At the optB86b-vdW level, VAu2 (Cmcm) shows a net magnetic moment μ of 0.0 μ_B/atom.

At the PET-OMat-S (machine-learned potential) level, Fe3Si2 (R-3m) (-0.75% biaxial strain in the (0001) plane) shows an energy relative to the unstrained structure of 1.929 meV atom⁻¹ and an avg. in-plane stress (+ = tension) of -3.365 GPa.

According to r2SCAN, LiNa₃S₄ (Amm2) (remark: doubtful) has a conduction-band effective mass of 0.73 m_0.

According to PET-OMAD-S (machine-learned potential), PtNiTi₂ (Pmm2) (P = 2 GPa) has a volume of 14 Å^3/atom.

According to HSE06, yttrium orthovanadate (I4₁/amd) ((100) biaxial strain, ε = +2%) has a calculated VBM–CBM gap of 4.5 eV. In the lab, unstrained YVO4 (I41/amd) shows a band gap of 3.78 eV (optical absorption).

According to r²SCAN-L, ceria (CeO2) (Fm-3m) has a volume of 13 Å^3/atom. Experiment gives it a volume of 13.20 Å³/atom (diffraction).

At the r2SCAN level, W2SO5 (P4mm) (+2.4% shear strain between [001] and [110]) shows an energy relative to the unstrained structure of 0.236 meV atom⁻¹ and a shear stress component of 0.196 GPa.

According to HSE06+BSE, α-cristobalite germanium dioxide ((100) plane strained biaxially by +2.4%, remaining dimensions unchanged) has a lowest direct exciton binding energy of 1.056 eV and a 589 nm refractive index with excitonic contributions included of 1.726. Experimentally, unstrained GeO2 (amorphous) has a refractive index of 1.606 (fused).

According to vdW-DF3-opt2, Ge₃S₂Te₄ (P3m1) (P = 3 GPa) has a N(E) within ~0.2 eV of E_F of 0.613 states/eV per atom.

According to r2SCAN, V₂ZrN (Cmmm) (P = 10 GPa) has a N(E) within ~0.2 eV of E_F of 0.868 states/eV per atom and a ⟨v_F⟩ of 2.279 10⁵ m/s.

According to LDA, TlSe-type GaInSe₂ has a volume of 24 Å^3/atom.

At the PBEsol level, TaAlMg₂O₆ (R3) (lattice fixed to that of Mg₂ScTaO₆) shows a stiffness matrix element C33 of 241.9 GPa, a stiffness matrix element C44 of 61.16 GPa, a Poisson's ratio (Voigt–Reuss–Hill average) of 0.252, an isotropic aggregate V_P of 6.452 km s⁻¹, a v_t (polycrystal) of 3.716 km s⁻¹ and a Debye temperature (elastic) of 553.2 K.